Simulation summary

FeSi-type cobalt monogermanide, neutral Co vacancy, Ge-rich case, periodic cell with 32 atoms
functional: DFT (LDA)
remark: doubtful: it includes the strain energy of another functional's geometry
formation energy: 0.3 eV

(001) aluminum surface (Fm-3m), 18.1 Å slab
functional: DFT-PBEsol
work function: 4.2 eV
experiment: work function 4.41 eV (fcc, (001) face)

alpha-Bi2Pd (C2/m), (010) surface, 8.7 Å film
functional: PET-OMAD-S (machine-learned potential)
surface energy: 0.7 J/m2

Bi2Sb2S3Te3 (Cm), neutral Bi vacancy (next to 6 S), 30 atoms/cell
functional: r2SCAN+D3(BJ)
mean outward shift of the defect site's first shell of neighbours: 0.280 Å
largest shift of a host atom: 0.981 Å

Al2TaNbTe8, atomically thin sheet
functional: DFT-PBE
density of states within about 0.4 eV of the Fermi level: 0.386 states/eV per atom

antimony selenide (Pnma), atomically thin sheet, 2 ML
functional: vdW-DF-cx
theoretical smallest direct gap: 0.862 eV
experiment: bulk Sb2Se3 (orthorhombic, Pnma): smallest direct gap 1.17 eV (298 K)

(11-20) FeCo2 surface (P-6m2), 4.9 Å slab
functional: DFT-PBEsol
work function: 4.4 eV

(001) PbGe5 surface (C2/m), 9.8 Å slab
functional: PBE+D3
surface energy: 0.9 J/m2

SnGeO4 (Pnc2)
functional: rigid-ion Morse (force field)
volume: 11 Å³/atom

(111) carbon surface (Fd-3m), 16.4 Å layer with hydrogen surface passivation
functional: DFT-HSE06
theoretical band gap: 3.2 eV
experiment: bulk C (diamond, Fd-3m): band gap 5.6 eV

Ti2HfCN2 (Imm2)
functional: LAK
density of states within about 0.4 eV of the Fermi level: 0.338 states/eV per atom

(110) L21 Ni2MgSn surface, 12.9 Å slab
functional: PBE+rVV10L
remark: doubtful: it includes the strain energy of another functional's geometry
surface energy: 1.2 J/m2

Ag6InSn (P4/mmm)
functional: DFT-PBEsol
lattice constant a: 4.160 Å
lattice constant c: 8.300 Å

(11-20) In3PAs2 surface (P3m1), 8.5 Å slab
functional: DFT-PBE
remark: doubtful: it includes the strain energy of another functional's geometry
surface energy: 0.5 J/m2

Sn3Ge5S3Se5 (Pm)
functional: rev-vdW-DF2
electron effective mass: 0.33 m_e

NiCo2Ge2 (P3m1)
functional: PW91
density of states within about 0.2 eV of the Fermi level: 0.833 states/eV per atom

tin monoxide (Pmn21), atomically thin sheet, 1 ML
functional: r2SCAN+rVV10
electron affinity: 2.8 eV
experiment: SnO (P4/nmm): electron affinity 3.8 eV (printed film about 4 nm thick, UPS)

CaAg2P2 (I4/mmm), (100) surface, 8.4 Å film
functional: DFT-PBE
work function: 3.7 eV

Sc2AlIn3N6 (C2/m), (010) surface, 4.8 Å film
functional: PET-MAD-S 1.6 (machine-learned potential)
surface energy: 2.3 J/m2

(11-20) InAlN2 surface (P3m1), 6.6 Å slab
functional: DFT-PBEsol
mean distance to the nearest neighbour: 1.907 Å
distance between the film's outermost nuclei: 5.318 Å
shortest distance between two atoms: 1.814 Å

SnGeSi (C2/m), (100) surface, 18.7 Å film, hydrogen-capped
functional: PET-OMAD-S (machine-learned potential)
surface energy relative to the bulk and H2 molecules: 0.428 J/m²

(11-20) In2AlP2As surface (P3m1), 4.2 Å slab
functional: DFT (LDA)
remark: doubtful: it includes the strain energy of another functional's geometry
surface energy: 0.6 J/m2

C14 Laves phase BaMg2
functional: DFT (LDA)
volume: 31 Å³/atom
experiment: volume 34.16 Å³/atom (diffraction)

(110) LiPN2 surface (I-42d), 6.4 Å slab
functional: HSE06@PBE
ionization potential: 6.9 eV

(010) HfTiS4 surface (Pc), 12.4 Å slab
functional: DFT-PBE
surface energy: 0.7 J/m2

HfTiSi2 (Pmn21)
functional: vdW-DF-cx
remark: doubtful: it includes the strain energy of another functional's geometry
formation energy: -0.8 eV/atom

(0001) tin dioxide surface (P3221), 8.5 Å slab
functional: HSE06@PBE
theoretical band gap: 3.3 eV
experiment: bulk SnO2 (P42/mnm): band gap 3.6 eV (bulk)

NbW2SnS8 (P-6m2), Se on the S site (site 2 of 4), site fraction 1/24
functional: rev-vdW-DF2
density of states within about 0.4 eV of the Fermi level: 0.255 states/eV per atom

(11-20) Pb5SeTe4 surface (R-3m), 4.5 Å slab
functional: HSEsol
electron affinity: 3.5 eV

Co3NiSi8 (Pm-3m), Sn on the Si site, site fraction 1/16
functional: DFT-PBE
remark: doubtful: it includes the strain energy of another functional's geometry
substitution energy: 1.8 eV

NbW3Se7S (Pm)
functional: DFT-r2SCAN
density of states within about 0.4 eV of the Fermi level: 0.352 states/eV per atom

LiGaTaS4 (Imma)
functional: MACE-MPA-0 (machine-learned potential)
bulk modulus: 51 GPa